Within B3LYP, In3AlPAs3 (space group Pmm2) is found to have a computed Eg of 0.94 eV.
Within HSE, Ta2Nb2CN3 (space group Amm2) is found to have a computed Eg of 0.00 eV.
W3MoS3Se5 (space group P3m1, #156) (at p = 1.5 GPa) was studied in r2SCAN0, where its computed Eg equals 1.68 eV.
Within r²SCAN, AcCuSeO6 (space group P312, #149) (cell parameters taken from AcCuTeO6) (remark: doubtful: two programs disagree under PBEsol) is found to have a computed Eg of 0.96 eV.
osmium aluminum oxide (OsAlO4) (space group P21/c, #14) was studied in HSE12s (remark: doubtful), where its computed Eg equals 1.08 eV.
vanadium nickel silicide (V2NiSi2) (space group Immm, #71) (cell parameters taken from Nb2NiSi2) was studied in HSE, where its computed Eg equals 0.00 eV.
Within HSEsol+SOC, LiThNS (space group R-3m, #166) (cell parameters taken from LiThNSe) is found to have a computed Eg of 2.64 eV.
Within HSE, intermetallic Cr3W5 (space group Im-3m, #229) is found to have a computed Eg of 0.00 eV.
intermetallic BaPtGa (space group P-6m2, #187) was studied in HSE, where its computed Eg equals 0.00 eV.
Within r2SCANh+SOC, SrZrP2O8 (space group P-3m1, #164) is found to have a computed Eg of 5.24 eV.
Li2Cu3Ni3 (space group Fmmm) was studied in LDA, where its computed Eg equals 0.00 eV.
Within GGA-PBEsol, magnesium zinc sulfide (MgZn2S3) (space group P3m1, #156) is found to have a computed Eg of 2.26 eV.
intermetallic TiFeMo (space group Imma, #74) was studied in r²SCAN, where its computed Eg equals 0.00 eV.
molybdenum selenide (MoSe2) (space group P-6m2, #187) was studied in HSE, where its computed Eg equals 1.82 eV. Measurements on MoSe2 (P-6m2) find an optical gap of 1.63 eV (film, 1 layer, 8 K, photoluminescence).
strontium oxide (SrO2) (space group Cmcm, #63) was studied in PBE0-1/3, where its computed Eg equals 6.12 eV.
cesium magnesium gold telluride (CsMgAuTe2) (space group Cmme, #67) was studied in DD-PBE0, where its computed Eg equals 3.20 eV.